Computed values

MnFe2Si (space group Fm-3m), +1% uniaxial strain along [111]; GGA-PBEsol; volume 10.6 A^3/atom; vs measured: unstrained MnFe2Si (Fm-3m): volume 10.92 Å³/atom (diffraction)